Computed values

crystal, space group, case, functional, remark, result, measured
K2AuOI, No. 51, -, r²SCAN, -, formation energy per atom -1.21 eV atom⁻¹, -
BaCoSi2O6, No. 113, -, r2SCAN+U, the magnetic order is undecided, net magnetization 0.00 μ_B/atom, -
CsMn3O6, No. 8, -, r²SCAN, -, volume per atom 15.5 Å^3/atom, -
Na4Si2As2O3, No. 150, -, PBE, -, density ρ 2.74 g/cm³; energy relative to competing phases 20 meV atom⁻¹; crystal binding energy relative to isolated atoms 4.04 eV atom⁻¹, -
Ag3VO4, P1, -, r²SCAN, -, volume per atom 15.1 Å^3/atom, "Ag3VO4 (C2/c): volume 14.55 Å³/atom (153 K, diffraction)"
SBr4Cl2, P1, -, r2SCAN+rVV10, -, formation energy per atom -0.11 eV atom⁻¹, -
NaCoN, No. 63, -, r²SCAN, -, maximum local magnetic moment 2.04 Bohr magnetons; magnetisation μ_0M 0.00 T; E(lowest non-FM order) − E(FM) -72 meV per magnetic atom, -
CsSrSb, No. 129, -, PBE, -, energy relative to competing phases -73 meV atom⁻¹, -
Cs2CoO3, No. 12, -, r2SCAN+rVV10, -, volume per atom 21.4 Å^3/atom, -
BiAuS2, No. 11, -, HSE06, -, calculated bandgap 1.65 eV, -
LuAsOBr, No. 164, -, r²SCAN, -, volume per atom 22.7 Å^3/atom, -
Na2CoGeO4, No. 7, -, PBE, -, net magnetization 0.38 μ_B/atom, -
Na2ZnCo2O5, No. 12, compare: mixture, RPBE, -, volume V from the Hammer–Hansen–Nørskov functional (RPBE) 10.14 Å^3/atom; ΔE_f (RPBE) -1.132 eV atom⁻¹, -
Cu3Ge3Si5As9, P2, -, r²SCAN, -, density ρ 4.81 g/cm³; crystal binding energy relative to isolated atoms 3.68 eV atom⁻¹; electronic density of states at the Fermi level N(E_F) 0.02 per eV per atom, -
Li4Sr3Ge2N6, No. 12, -, HSE06, -, calculated minimum direct energy gap 3.63 eV, -
SrNi3, No. 166, -, r²SCAN, -, net magnetization 0.27 μ_B/atom, -
H10BPO9, P1, -, r2SCAN+rVV10, -, density ρ 2.04 g/cm³; energy relative to competing phases 33 meV atom⁻¹; crystal binding energy relative to isolated atoms 4.25 eV atom⁻¹, -
K3BP2, No. 15, -, r2SCAN+rVV10, -, volume per atom 28.3 Å^3/atom, volume 29.20 Å³/atom (diffraction)
Ti2OI2, I4/mmm, -, r2SCAN linear response, -, θ_CW (linear response) -837 K; mean-field Néel temperature T_N from linear-response theory 847 K, -
KNaHfO3, No. 15, -, r²SCAN, -, volume per atom 15.9 Å^3/atom, -
SrMnTeO6, No. 149, -, r2SCAN+rVV10, -, net magnetization 0.00 μ_B/atom, -
orthorhombic perovskite potassium metaniobate, -, -, r2SCANh, -, calculated minimum direct energy gap 4.25 eV; density ρ 4.63 g/cm³; energy relative to competing phases -94 meV atom⁻¹, density 4.617 g/cm³ (orthorhombic)
Co3Pt, P63/mmc, -, r²SCAN, -, formation energy per atom -0.09 eV atom⁻¹, -
CoO2H, Pnnm, -, PBEsol, -, density ρ 5.69 g/cm³, "CoO2H (NaHF2 type, R-3m): density 4.92 g/cm³ (X-ray density, X-ray powder diffraction)"